Computed values

Formula & Symmetry & System & Method & Remark & Result & measured \\
\hline
4H-Ge & - & -0.8% uniaxial strain along [11-20] & GFN1-xTB (tight binding) & - & cell volume per atom 24.3 Å^3/atom & unstrained Ge (Fd-3m): volume 22.63 Å³/atom (298 K, diffraction) \\
orthorhombic W$_2$Ru$_3$PtNi$_2$ & Fmmm, no. 69 & - & optB86b-vdW & doubtful: it includes the strain energy of another functional's geometry & excess enthalpy over a mechanical mixture of P4/mmm WRu$_2$Ni and P4/mmm WPt$_2$Ni -26.34 meV atom⁻¹ & - \\
MgZnO2 & P-4m2 & - & MS2 & - & cell volume per atom 11.8 Å^3/atom & - \\
Heusler HfCo$_2$Ga & - & -2% uniaxial strain along [111] & PBEsol+DMFT & - & largest screened d-shell local moment in the paramagnetic phase 0.396 Bohr magnetons; max. d-shell μ$_{inst}$ 1.430 Bohr magnetons; quasiparticle mass enhancement factor m*/m$_b$ 1.779 & - \\
W2CrS4Se2 & P3m1 & - & r²SCAN+rVV10 & - & lattice parameter a 3.176 Å; lattice constant c 19.49 Å; density ρ 6.886 g cm⁻³; average nearest-neighbour interatomic distance 2.408 Å & - \\
Cd4SbAsI2 & I-4 & - & GGA-PBEsol & - & bulk elastic modulus 31 GPa & - \\
tetragonal Pb$_2$Fe$_2$OS$_2$F$_2$ & I4/mmm, no. 139 & - & r²SCAN+rVV10 & doubtful: the run may have ended in a false, metastable or unconverged electronic or spin state & mean density of states in a window of roughly ±0.2 eV centred on E$_F$ 0.230 states/eV per atom; DOS spin polarization near E$_F$ -99.89 % & - \\
tetragonal EuLa$_2$O$_4$I & P4/mmm, no. 123 & - & GGA-PBEsol & - & bulk elastic modulus 58 GPa & - \\
trigonal HgAsP & P3m1, no. 156 & - & r²SCAN+D3(BJ) & - & lattice parameter a 3.411 Å; lattice constant c 7.437 Å; density ρ 6.792 g cm⁻³; average nearest-neighbour interatomic distance 2.711 Å; average bond length from As to its 3 closest atoms 2.362 Å & - \\
trigonal MgYIr$_2$Ga$_2$ & P-3m1, no. 164 & +2% biaxial strain in the (0001) plane & MACE-MPA-0 (machine-learned potential) & - & E$_{strained}$ − E$_{unstrained}$ 9.869 meV atom⁻¹; ⟨σ$_∥$⟩ (tension positive) 4.361 GPa & - \\
hexagonal CaCdAsH & P6$_3$mc, no. 186 & on the lattice of CaCdPH & DFT-LDA & - & calculated E$_g$^dir 1.327 eV & - \\
monoclinic BaSrTiS$_4$ & P2$_1$/m, no. 11 & - & GGA-PBEsol & - & mean electronic dielectric constant ε$_∞$ 5.575; n$_{avg}$ (long-wavelength limit, mean over directions) 2.361 & - \\
InB3P2As2 & P3m1 & - & HSE & - & enthalpy of formation -0.13 eV per atom & - \\
tetragonal CdHg$_4$SSe$_4$ & I-4m2, no. 119 & - & HSE & - & calculated E$_{gap}$ 0.20 eV & - \\
Mg$_2$Ni$_3$Si Laves phase & - & - & AM05 & - & mean density of states in a window of roughly ±0.2 eV centred on E$_F$ 0.387 states/eV per atom & - \\
cubic CdO & F-43m, no. 216 & at 3 GPa & HSE & - & calculated E$_{gap}$ 1.01 eV & CdO (Fm-3m): optical gap 2.3 eV (undoped) \\